crystal	space group	system	functional	remark	result	lab value
PbSnSTe(11-20)	R3m	4.4 Å thick film	MACE-MPA-0 (machine-learned potential)	-	E_surf 0.12 J/m2	-
PtTe2	C2/m	-	optB88-vdW	-	DOS near E_F (about ±0.4 eV) 0.366 states/eV per atom	-
Sn4Pt(001)	Ccce	6.4 Å thick film	GGA-PBEsol	-	DOS near E_F (about ±0.2 eV) 0.495 states/eV per atom	-
ordered PbSe0.5Te0.5	R-3m	-	GGA-PBE	-	calculated widest band gap in the vicinity of the Fermi level 0.469 eV; calculated energy gap between occupied and unoccupied states 0.469 eV	PbSe0.5Te0.5 (alloy, Fm-3m): band gap = 0.3 eV (300 K, optical gap)
ordered MgS0.75Te0.25	P3m1	-	r2SCAN0	-	calculated widest band gap in the vicinity of the Fermi level 3.168 eV; calculated energy gap between occupied and unoccupied states 3.168 eV	-
GaSe	-	sheet	r2SCAN meta-GGA	-	EA 3.57 eV	-
W3NbS4Se4	Cm	-	PBE+D3(BJ)	-	average volume per atom 18.9 Å³/atom	-
PtNi2Cu2Al5	P3m1	neutral Ni interstitial, 30-atom cell, from the pure elements	GGA-PBE	doubtful: it includes the strain energy of another functional's geometry	formation energy E_f -0.95 eV	-